Simulation summary

- Cl₅Cs₂FU (space group Cm): r2SCAN+U (remark: has imaginary modes; without LO-TO splitting) highest phonon wavenumber at q = 0 (without LO–TO splitting) 500 cm^-1
- Ca3Zn2P4 (space group C2/m): r²SCAN (remark: without LO-TO splitting) highest phonon wavenumber at q = 0 (without LO–TO splitting) 429 cm^-1
- HfTi5N5 (space group C2/m): r²SCAN (remark: without LO-TO splitting) highest phonon wavenumber at q = 0 (without LO–TO splitting) 663 cm^-1
- N₂SiSr (space group P2₁/c): r²SCAN (remark: without LO-TO splitting) highest phonon wavenumber at q = 0 (without LO–TO splitting) 1087 cm^-1
- B₂Fe (space group Pnma): r²SCAN (remark: without LO-TO splitting) highest phonon wavenumber at q = 0 (without LO–TO splitting) 947 cm^-1
- CsF₅Te (space group Pnma): r²SCAN (remark: without LO-TO splitting) highest phonon wavenumber at q = 0 (without LO–TO splitting) 616 cm^-1
- Ca2Mn2Si4O11(OH)4·2H2O (space group C2): r2SCAN+U (remark: without LO-TO splitting) highest phonon wavenumber at q = 0 (without LO–TO splitting) 3754 cm^-1
- Sr3TiV2O9 (space group C2): r2SCAN+U (remark: without LO-TO splitting) highest phonon wavenumber at q = 0 (without LO–TO splitting) 819 cm^-1
- CdSbS2Br (space group C2/m): r²SCAN (remark: without LO-TO splitting) highest phonon wavenumber at q = 0 (without LO–TO splitting) 325 cm^-1
- F₁₅Hf₃In (space group R-3c): r²SCAN (remark: without LO-TO splitting) highest phonon wavenumber at q = 0 (without LO–TO splitting) 644 cm^-1
- orthorhombic S₂Si (space group Ibam): r2SCAN+rVV10 (remark: without LO-TO splitting) highest phonon wavenumber at q = 0 (without LO–TO splitting) 623 cm^-1; vs observed: highest zone-centre phonon 630 cm⁻¹ (bulk chain structure of edge-sharing tetrahedra, Raman)
- NbO₂ (space group P2₁/c): r²SCAN (remark: without LO-TO splitting) highest phonon wavenumber at q = 0 (without LO–TO splitting) 623 cm^-1
- F₆LiSb (space group R-3): r²SCAN (remark: without LO-TO splitting) highest phonon wavenumber at q = 0 (without LO–TO splitting) 644 cm^-1
- Cu2HgSiTe3Se (space group Cm): r2SCAN+rVV10 (remark: without LO-TO splitting) highest phonon wavenumber at q = 0 (without LO–TO splitting) 376 cm^-1
- tetragonal Ba₂O₆TaY: r²SCAN (remark: without LO-TO splitting) highest phonon wavenumber at q = 0 (without LO–TO splitting) 815 cm^-1
- La₂O₇SrW (space group P2₁/c): r²SCAN (remark: without LO-TO splitting) highest phonon wavenumber at q = 0 (without LO–TO splitting) 794 cm^-1